Ga2 In1 P3 (P3m1, #156) (-0.8% equibiaxial strain in (0001)) was studied in r2SCAN, where its volume equals 21.8 Å³ per atom.

Within PBEsol, Al5AsSb4 (I-4m2) is found to have an elastic constant C13 of 42.65 GPa, an elastic constant C33 of 83.46 GPa, an elastic constant C44 of 38.60 GPa, a Poisson's ratio (Hill average) of 0.272, a Vickers hardness (empirical estimate) of 4.598 GPa and a longitudinal speed of sound in a polycrystal of 4.837 km/s.

Within HSEsol, Ru1 Ta1 V1 W1 (P4mm, #99) (remark: without LO-TO splitting) is found to have a highest zone-center phonon of 329 cm⁻¹.

Within r2SCAN-L, Pd1 Sb1 V6 (Pm-3, #200) is found to have a magnetic moment of 0.34 μB per atom.

Within sX-LDA, Ge2P2Te5 (P-3m1) is found to have a computed smallest direct gap of 0.392 eV.

Cu3 Ni2 Pt1 (P3m1, #156) was studied in HSE06, where its formation energy equals -0.08 eV per atom.

Within r2SCAN, SrZn2Al2 (P4/mmm) is found to have a lattice constant a of 4.198 Å, a lattice constant c of 5.781 Å, a density of 4.438 g/cm³ and a mean distance to the nearest neighbour of 2.733 Å.

ZrHfGa6 (P4/mmm) was studied in PET-OMat-S (machine-learned potential), where its shear modulus (Hill average) equals 35.20 GPa, its Young's modulus (Hill average) equals 93.57 GPa, its elastic constant C11 equals 139.6 GPa, its elastic constant C12 equals 66.85 GPa, its elastic constant C13 equals 67.87 GPa and its elastic constant C33 equals 136.3 GPa.

Ge1 Si1 W1 (P4/mmm, #123) was studied in PBEsol, where its elastic constant C33 equals 463.0 GPa, its elastic constant C44 equals 181.6 GPa, its Drude plasma energy (mean over directions) equals 2.868 eV, its Drude plasma energy (in the basal plane) equals 2.593 eV, its Drude plasma energy (along c) equals 3.350 eV and its resistivity times mean free path, ρλ (mean over directions) equals 38.44 10⁻¹⁶ Ω m².

Within PBEsol, Bi1 Rb2 Sb1 Sn2 (Cm, #8) is found to have a lattice constant a of 7.713 Å, a lattice constant b of 4.476 Å, a lattice constant c of 13.50 Å, a density of 5.268 g/cm³, a mean distance to the nearest neighbour of 3.184 Å and a mean distance from Sn to its 3 nearest neighbours of 2.948 Å.

TaW (Cmme) was studied in PBEsol, where its density of states within about 0.2 eV of the Fermi level equals 0.676 states/eV per atom, its mean Fermi velocity equals 6.011 10⁵ m/s, its shear modulus (Hill average) equals 100.8 GPa, its Young's modulus (Hill average) equals 268.1 GPa, its Poisson's ratio (Hill average) equals 0.329 and its longitudinal speed of sound in a polycrystal equals 4.653 km/s.

Within GW (G₀W₀@PBEsol), 4H-GaSe (under uniaxial strain of +2% in the [11-20] direction) is found to have a computed smallest direct gap of 1.673 eV. When GaSe (P63mc) is measured, the band gap is 2.3 eV (film, 3 layers, 77 K, scanning tunnelling spectroscopy).

Within PET-MAD-S 1.6 (machine-learned potential), S1 Se1 Sn1 Sr1 (Pmm2, #25) is found to have a volume of 28.5 Å³ per atom.

N3 Sc2 Y1 (P2_1/m, #11) was studied in PBEsol, where its shear modulus (Hill average) equals 144.9 GPa, its Young's modulus (Hill average) equals 347.6 GPa, its Poisson's ratio (Hill average) equals 0.199, its longitudinal speed of sound in a polycrystal equals 8.789 km/s, its transverse speed of sound in a polycrystal equals 5.386 km/s and its elastic Debye temperature equals 768.2 K.

Within r2SCAN, Al3 Cu1 Pt4 (P4/mmm, #123) is found to have a density of 13.59 g/cm³, a mean distance to the nearest neighbour of 2.611 Å, a lattice constant a of 3.167 Å, a lattice constant c of 11.27 Å and a mean distance from the Pt site to its 8 nearest neighbours of 2.647 Å.

Os2 Si1 Ti1 (Fm-3m, #225) was studied in HSE06, where its formation energy equals -0.85 eV per atom.